First-principles data

## monoclinic CsRbPb<sub>2</sub>STe<sub>2</sub> (Cm, #8), under +5.4% shear between [001] and [010]
r2SCANh results
calculated E<sub>gap</sub>: 1.50 eV

## tetragonal CsLiZnS<sub>2</sub> (I-4m2, #119)
DFT-HSE06 results
calculated E<sub>gap</sub>: 3.77 eV

## monoclinic Sr<sub>2</sub>Zr<sub>3</sub>O<sub>8</sub> (C2/m, #12)
DD-r2SCANH results
calculated E<sub>gap</sub>: 6.92 eV

## KGeP (R3m)
r2SCAN50 results
calculated E<sub>gap</sub>: 3.38 eV

## cubic LiZrIrSn (F-43m, #216)
DFT-PBEsol results
calculated E<sub>gap</sub>: 1.50 eV

## B3 magnesium selenide, +2.4% biaxial strain in (111), no Poisson relaxation
DFT-HSE06 results
calculated E<sub>gap</sub>: 3.31 eV
experiment: unstrained MgSe (zinc blende, F-43m): band gap = 4.05 eV (300 K)

## monoclinic Ti<sub>3</sub>WAl<sub>4</sub> (C2, #5)
DFT-r2SCAN results
calculated E<sub>gap</sub>: 0.00 eV

## tetragonal V<sub>3</sub>Cr (P4/mmm, #123)
HISS results
calculated E<sub>gap</sub>: 0.00 eV

## orthorhombic sulfur (C222<sub>1</sub>, #20), (001)-plane biaxial strain: -0.75%
DD-RSH-CAM results
calculated E<sub>gap</sub>: 3.44 eV
experiment: unstrained S (Fddd): band gap = 2.6 eV (300 K)

## tetragonal ordered Sn<sub>0.25</sub>Ge<sub>0.125</sub>Si<sub>0.625</sub> (P-42m, #111), under uniaxial strain of +3% in the [110] direction
DFT-PBEsol results
calculated E<sub>gap</sub>: 0.00 eV

## Mg2RuIn3 (R-3m)
HISS results
calculated E<sub>gap</sub>: 0.00 eV

## orthorhombic CrIrS (Cmcm, #63)
HSE12 results
calculated E<sub>gap</sub>: 0.00 eV

## tetragonal silver indium selenide, (110)-plane biaxial strain: +0.5%
DFT-HSE06 results
calculated E<sub>gap</sub>: 0.95 eV
experiment: unstrained AgInSe2 (I-42d): band gap = 1.23 eV (approximate value)

## zinc-blende silicon carbide, under +0.75% shear between [110] and [001]
DFT-HSE06 results
calculated E<sub>gap</sub>: 2.21 eV
experiment: unstrained SiC (3C, F-43m): band gap = 2.2 eV (298 K)

## monoclinic BaSr<sub>5</sub>SPo<sub>3</sub>Te<sub>2</sub> (Cm, #8)
DFT-HSE06 results
calculated E<sub>gap</sub>: 2.19 eV

## rhombohedral Sc<sub>4</sub>In<sub>3</sub>N<sub>7</sub> (R-3m, #166)
r2SCAN+rVV10 results
calculated E<sub>gap</sub>: 0.89 eV

## Hg2Al (P21/m), on the lattice of Ag2Al
DFT-HSE06 results
calculated E<sub>gap</sub>: 0.00 eV

## rhombohedral LaAlF<sub>6</sub> (R-3, #148)
DFT-HSE06 results
calculated E<sub>gap</sub>: 9.40 eV

## CuGaSiO4 (Imma), in the CuInSiO4 lattice
HSE12s results
calculated E<sub>gap</sub>: 1.31 eV

## orthorhombic Zr<sub>2</sub>Ru<sub>3</sub>PtSi<sub>3</sub> (Amm2, #38)
DFT-PBEsol results
calculated E<sub>gap</sub>: 0.00 eV

## Cd3SnS3Te (R3m)
GW (G₀W₀@r2SCAN) results
calculated E<sub>gap</sub>: 2.08 eV

## tetragonal Fe<sub>5</sub>Ni (P4/mmm, #123)
r2SCAN+SOC results
remark: not the ground state
calculated E<sub>gap</sub>: 0.00 eV

## trigonal NbSSe (P3m1, #156)
HISS results
calculated E<sub>gap</sub>: 0.00 eV

## orthorhombic ordered Ge<sub>0.5</sub>Si<sub>0.5</sub>O<sub>2</sub> (Cmmm, #65)
HSEsol results
calculated E<sub>gap</sub>: 5.18 eV

## Sc3InN4 (I4/mmm), at 3 GPa
DFT-HSE06 results
calculated E<sub>gap</sub>: 1.59 eV

## monoclinic ordered TiS<sub>0.5</sub>Se<sub>1.5</sub> (Pm, #6), under uniaxial strain of +1.5% in the [100] direction
HSE06+D3(BJ) results
calculated E<sub>gap</sub>: 0.00 eV

## RbAuO2 (Cmcm)
DD-r2SCANH results
calculated E<sub>gap</sub>: 4.55 eV

## r-boron nitride, under uniaxial strain of +2% in the [11-20] direction
DD-RSH-CAM results
calculated E<sub>gap</sub>: 6.32 eV
experiment: unstrained BN (3-layer polytype, R3m): optical gap = 5.95 eV (8 K, micro-photoluminescence)

## rhombohedral Pt<sub>3</sub>SSe<sub>5</sub> (R3, #146)
optB88-vdW results
calculated E<sub>gap</sub>: 0.00 eV

## tetragonal ZrAgAl<sub>2</sub> (P4/mmm, #123), cell parameters taken from ZrCuAl<sub>2</sub>
DFT-HSE06 results
calculated E<sub>gap</sub>: 0.00 eV

## trigonal ZrSn<sub>2</sub>S<sub>3</sub>Se<sub>3</sub> (P3m1, #156)
HSE06+D3(BJ) results
calculated E<sub>gap</sub>: 0.71 eV

## tetragonal beryllium oxide (P4<sub>2</sub>/mnm, #136), (100)-plane biaxial strain: +2.4%
WC results
calculated E<sub>gap</sub>: 6.83 eV
experiment: unstrained BeO (P63mc): band gap = 10.6 eV